Simulation summary

Sc2Hf2B5C [P-3m1] was studied in r2SCAN meta-GGA, where its formation energy per atom equals -0.94 eV atom⁻¹.
Within DFT (PBE), marcasite-type MnSb2 [Pnnm] is found to have an average volume per atom of 22.2 A^3/atom.
Within HSE06 hybrid DFT, RbMn3CrO8 [P-3m1] is found to have a calculated energy band gap of 2.93 eV.
Within r2SCAN meta-GGA, NaLuMgSe3 [R3m] is found to have a r2SCAN electronic dielectric constant of 5.06.
NaBeAsO4 [R-3m] was studied in r2SCAN+rVV10, where its K0 equals 83 GPa.
CsKV2Cl6 [P-6m2] was studied in r2SCAN+U, where its net magnetization equals 0.00 μB/atom.
Within r2SCAN meta-GGA, LiTlCoS2 [I-4m2] is found to have a formation energy per atom of -0.75 eV atom⁻¹.
KTaF6 [Fm-3m] was studied in r2SCAN meta-GGA, where its calculated density equals 2.94 g cm⁻³, its decomposition energy (negative if stable) equals 13 meV per atom and its cohesive energy per atom equals 5.26 eV atom⁻¹.
Zr5TiO2 [Pmmm] was studied in r2SCAN meta-GGA, where its calculated density equals 6.52 g cm⁻³, its decomposition energy (negative if stable) equals 25 meV per atom, its cohesive energy per atom equals 6.36 eV atom⁻¹ and its N(EF) equals 0.49 per eV per atom.
Within HSE06 hybrid DFT, CaPbF6 [Cmcm] is found to have a calculated minimum direct band gap of 5.98 eV, a calculated density of 3.39 g cm⁻³ and a decomposition energy (negative if stable) of 33 meV per atom.
When MnCoNiGe (alloy, Fm-3m) is measured, the saturation moment per atom is 1.025 μB (5 K, magnetisation isotherm to 50 kOe). Within DFT (PBEsol), MnCoNiGe [F-43m] is found to have a net magnetization of 1.15 μB/atom.
Within HSE06 hybrid DFT, TlF [Pbcm] is found to have a net magnetization of 0.00 μB/atom.
Within r2SCAN+U, CuNiO2 [C2/m] is found to have a calculated density of 6.74 g cm⁻³ and a decomposition energy (negative if stable) of 62 meV per atom.
CeB4C2 [I4/mmm] was studied in r2SCAN meta-GGA, where its largest atomic magnetic moment equals 0.45 μ_B, its saturation magnetic polarisation Js equals 0.00 T, its magnitude of the spin polarization at the Fermi level equals 0.0 % and its FM stabilisation energy against the most favourable competing order equals -7 meV per magnetic atom.
MgSiF6 [I4/m] was studied in G0W0 from r2SCAN, where its calculated difference between the direct and fundamental G0W0 band gaps without excitonic effects equals 0.00 eV.
Within r2SCAN meta-GGA, CrFeCoSi [F-43m] is found to have a formation energy per atom of -0.17 eV atom⁻¹.